We ran DFT-LDA on cubic barium iron niobate (Ba$_{2}$FeNbO$_{6}$) (#225) and found that its net moment is 0.47 μB per atom.
When hexagonal TiCo$_{7}$ (#187) is calculated with AM05 (remark: doubtful), the net moment is 1.06 μB per atom.
We ran DFT (r2SCAN) on orthorhombic Pd$_{3}$Co$_{2}$ (#65) (120° magnetic spiral) and found that its net moment is 0.00 μB per atom.
When hexagonal Co$_{3}$Ni (#187) (under biaxial strain of -0.5% in the (0001) plane) is calculated with DFT (PBEsol), the net moment is 1.39 μB per atom.
When Fe7Co5PtNi (P4mm) is calculated with N12, the net moment is 1.97 μB per atom.
We ran DFT (PBEsol) on orthorhombic TiHf$_{2}$VO$_{8}$ (#21) (under biaxial strain of -2% in the (100) plane) and found that its net moment is 0.08 μB per atom.
We ran WC on cubic Hf$_{2}$CrMn (#225) and found that its net moment is 0.65 μB per atom.
When tetragonal NaMnBi (#129) is calculated with DFT (r2SCAN), the net moment is 0.00 μB per atom.
When trigonal FeCo$_{9}$Pt$_{2}$ (#156) (under biaxial strain of +1% in the (11$\bar{2}$0) plane) is calculated with hybrid DFT (HSE06) (remark: doubtful: the cells may be in different spin or electronic states, so their differences needn't come from the stated change), the net moment is 1.79 μB per atom.
We ran OFR2 on trigonal VPt$_{4}$S$_{6}$Se$_{4}$ (#156) and found that its net moment is 0.08 μB per atom.
When monoclinic Co$_{2}$Cu$_{3}$Pt$_{3}$ (#6) (constrained to the Co$_{2}$Cu$_{3}$Ni$_{3}$ lattice) is calculated with DFT (r2SCAN), the net moment is 0.54 μB per atom.
When monoclinic C$_{6}$H$_{14}$Cl$_{4}$CoSb$_{2}$ (#14) is calculated with rVV10, the net moment is 0.11 μB per atom.
When rhombohedral TiNbMo$_{2}$O$_{6}$ (#146) is calculated with DFT (PBEsol), the net moment is 0.07 μB per atom.
We ran DFT (PBEsol) on cubic Na$_{3}$ReH$_{6}$ (#225) and found that its net moment is 0.20 μB per atom.
We ran TASK on monoclinic Cr$_{7}$Ga$_{3}$ (#12) (remark: doubtful) and found that its net moment is 0.98 μB per atom.
When tetragonal FePt$_{2}$Cd (#123) is calculated with DFT (PBEsol), the net moment is 0.88 μB per atom.
When trigonal CuPbF$_{6}$ (#147) is calculated with DFT (PBEsol) (remark: doubtful), the net moment is 0.05 μB per atom.
When L12 CrPd$_{3}$ (under biaxial strain of +0.8% in the (001) plane) is calculated with DFT (PBEsol), the net moment is 0.00 μB per atom.
Experimentally, Mn3Ge (D0_22, I4/mmm) has a saturation moment per atom of 0.23 μB (298 K, composition Mn3.4Ge). We ran DFT (r2SCAN) on cubic Heusler Mn$_{3}$Ge and found that its net moment is 1.79 μB per atom.
When AmI2 (P21/c) is calculated with HISS, the net moment is 2.33 μB per atom.
In the lab, unstrained Fe2O3 (γ, spinel, Fd-3m) shows a saturation moment per atom of 0.46 μB. We ran hybrid DFT (HSE06) on Rh2O3(II)-type ferric oxide (uniaxial strain ∥ [100]: +1%) and found that its net moment is 2.00 μB per atom.
Experiment gives unstrained MnB (Cmcm) a saturation moment per atom of 0.77 μB (10 K, vibrating-sample magnetometry). When MnB (Cmcm) (+3% biaxial strain in the (001) plane, other dimensions held) is calculated with DFT (PBEsol), the net moment is 0.89 μB per atom.
We ran hybrid DFT (HSE06) on corundum-type vanadium sesquioxide ((11$\bar{2}$0) biaxial strain, ε$_{∥}$ = +1%, ε$_{⊥}$ = 0) and found that its net moment is 0.80 μB per atom.
We ran GAM on tetragonal V$_{5}$Te$_{4}$ (#87) and found that its net moment is 0.05 μB per atom.